Simulation summary

Task: estimate the HSE06 hybrid DFT result for KRa2BiO5 (space group Immm).
Answer: computed smallest valence-to-conduction band separation at the same k-point 2.68 eV, computed E_g^SOC 2.61 eV and computed direct gap E_g,dir with spin-orbit coupling included 2.67 eV

Task: estimate the HSE06 hybrid DFT result for rhombohedral BaGeF (space group R-3m).
Answer: computed smallest valence-to-conduction band separation at the same k-point 0.09 eV, computed E_g^SOC 0.08 eV and computed direct gap E_g,dir with spin-orbit coupling included 0.08 eV

Q: What does HSE06 hybrid DFT give for monoclinic MnGeCl4 (space group C2/m)?
A: The computed smallest valence-to-conduction band separation at the same k-point is 4.07 eV.

Q: What does HSE06 hybrid DFT give for orthorhombic C7H16N2O9 (space group P21212)?
A: The computed smallest valence-to-conduction band separation at the same k-point is 5.32 eV and the computed E_g^SOC is 5.15 eV.

Task: estimate the HSE06 hybrid DFT result for monoclinic NaAg2ZnBr6 (space group C2/c).
Answer: computed smallest valence-to-conduction band separation at the same k-point 0.16 eV

Task: estimate the r²SCAN+rVV10 result for monoclinic Cs3RhBr6 (space group C2/m).
Answer: computed smallest valence-to-conduction band separation at the same k-point 1.97 eV

Task: estimate the HSE06 hybrid DFT result for cubic VFeRuAl (space group F-43m).
Answer: computed smallest valence-to-conduction band separation at the same k-point 1.04 eV, computed E_g^SOC 0.71 eV and computed direct gap E_g,dir with spin-orbit coupling included 1.00 eV

Task: estimate the HSE06 hybrid DFT result for C29H20CoN2O3P (space group C2).
Answer: computed smallest valence-to-conduction band separation at the same k-point 4.58 eV and computed E_g^SOC 4.53 eV

Task: estimate the HSE06 hybrid DFT result for trigonal SrZrWO6 (space group P-31c).
Answer: computed smallest valence-to-conduction band separation at the same k-point 5.14 eV, computed E_g^SOC 5.00 eV and computed direct gap E_g,dir with spin-orbit coupling included 5.05 eV

Q: What does HSE06 hybrid DFT give for rhombohedral Mg2FeTaO6 (space group R3)?
A: The computed smallest valence-to-conduction band separation at the same k-point is 4.16 eV and the computed E_g^SOC is 3.98 eV.

Q: What does r2SCAN meta-GGA give for monoclinic CeSc3S6 (space group P21/m)?
A: The computed smallest valence-to-conduction band separation at the same k-point is 0.10 eV.

Task: estimate the HSE06 hybrid DFT result for MgInAlS4 (space group I-4).
Answer: computed smallest valence-to-conduction band separation at the same k-point 3.71 eV and computed E_g^SOC 3.57 eV

Task: estimate the HSE06 hybrid DFT result for apatite-type Pb5V3O12Cl.
Answer: computed smallest valence-to-conduction band separation at the same k-point 4.12 eV, computed E_g^SOC 3.68 eV and computed direct gap E_g,dir with spin-orbit coupling included 3.90 eV
Experiment gives it a band gap of 2.99 eV (powder, diffuse reflectance).

Task: estimate the r2SCAN meta-GGA result for monoclinic TlAgZrSeS2 (space group P21/m).
Answer: computed smallest valence-to-conduction band separation at the same k-point 0.89 eV and computed E_g^SOC 0.83 eV

Task: estimate the HSE06 hybrid DFT result for HoAl3Cl12 (space group P3112) (remark: 4f levels left out).
Answer: computed smallest valence-to-conduction band separation at the same k-point 5.76 eV

Q: What does r²SCAN+rVV10 give for orthorhombic RbPbGaTe3 (space group Cmcm)?
A: The computed smallest valence-to-conduction band separation at the same k-point is 0.71 eV and the computed E_g^SOC is 0.18 eV.

Task: estimate the HSE06 hybrid DFT result for K2UPuS4 (space group P2/m).
Answer: computed smallest valence-to-conduction band separation at the same k-point 0.57 eV

Task: estimate the HSE06 hybrid DFT result for orthorhombic MgSeO4 (space group Cmcm).
Answer: computed smallest valence-to-conduction band separation at the same k-point 5.45 eV and computed E_g^SOC 5.34 eV

Task: estimate the HSE06 hybrid DFT result for tetragonal Cs2SrPa2O7 (space group I4/mmm).
Answer: computed smallest valence-to-conduction band separation at the same k-point 5.06 eV, computed E_g^SOC 4.60 eV and computed direct gap E_g,dir with spin-orbit coupling included 4.62 eV

Q: What does HSE06 hybrid DFT give for triclinic K2InVF6 (space group P-1)?
A: The computed smallest valence-to-conduction band separation at the same k-point is 3.54 eV.

Task: estimate the HSE06 hybrid DFT result for monoclinic Cs2Er2NpSe6 (space group C2/m) (remark: 4f levels left out).
Answer: computed smallest valence-to-conduction band separation at the same k-point 2.55 eV

Task: estimate the HSE06 hybrid DFT result for rhombohedral Ca2NdBiO6 (space group R3) (remark: 4f levels left out).
Answer: computed smallest valence-to-conduction band separation at the same k-point 3.89 eV, computed E_g^SOC 3.64 eV and computed direct gap E_g,dir with spin-orbit coupling included 3.91 eV

Q: What does HSE06 hybrid DFT give for Tl2Ca3F8 (space group C2/m)?
A: The computed smallest valence-to-conduction band separation at the same k-point is 5.98 eV, the computed E_g^SOC is 5.64 eV and the computed direct gap E_g,dir with spin-orbit coupling included is 5.77 eV.

Task: estimate the HSE06 hybrid DFT result for monoclinic C9H11ClN6O2 (space group P21).
Answer: computed smallest valence-to-conduction band separation at the same k-point 3.55 eV and computed E_g^SOC 3.52 eV